## ordered Cd0.25Zn0.75O [#4], V_O⁰ (site 3 of 4), periodic cell with 32 atoms
HSE06 results
theoretical largest energy gap near the Fermi level: 2.495 eV
theoretical energy gap between occupied and unoccupied states: 2.495 eV
measured: Cd0.25Zn0.75O (alloy, P63mc): band gap = 2.46 eV (film, near-band-edge luminescence)

## MoS3SeW [#12], sheet, 3-layer stack
LDA results
remark: doubtful
ionization potential (IP): 5.27 eV

## Al2Cu3(10-11) [#166], slab thickness = 4.7 Å
r2SCAN results
DOS near EF (about ±0.2 eV): 0.423 states/eV per atom

## MgNbCo2 [Fm-3m], (110) surface, 10.6 Å film
r2SCAN+rVV10 results
work function: 4.38 eV

## FeInTi2, (110) film, about 8 Å thick, orientation given in the ordered crystal's axes, with aluminum in place of the outermost indium
LDA results
DOS near EF (about ±0.2 eV): 0.982 states/eV per atom

## InN3Sc2(010) [#15], slab thickness = 9.6 Å
PBEsol results
ionization potential (IP): 4.26 eV

## C4NbSiTa2(11-20) [#156], slab thickness = 8.2 Å
SOGGA results
remark: doubtful: it includes the strain energy of another functional's geometry
specific surface energy: 2.17 J/m²

## CuGeMn2 [#123]
r2SCAN results
lattice constant a: 3.780 angstrom
lattice parameter c: 3.691 angstrom

## Co2NiSi3 [#164]
r2SCAN+rVV10 results
DOS near EF (about ±0.2 eV): 0.423 states/eV per atom

## SnGe2 [Cm], Sb substituting for Ge (site 6 of 8), 1 in 24
PBEsol results
DOS near EF (about ±0.4 eV): 0.201 states/eV per atom

## AgNbRb2S4, (010) film, approximately 14 Å thick, with Te on the outermost S sites
PBEsol results
E_vac − E_CBM: 3.56 eV

## Ge11Si [#5], Ga_Ge (site 1 of 6), 1 of 44 replaced
rev-vdW-DF2 results
remark: doubtful: it includes the strain energy of another functional's geometry
ΔE_sub: -0.10 eV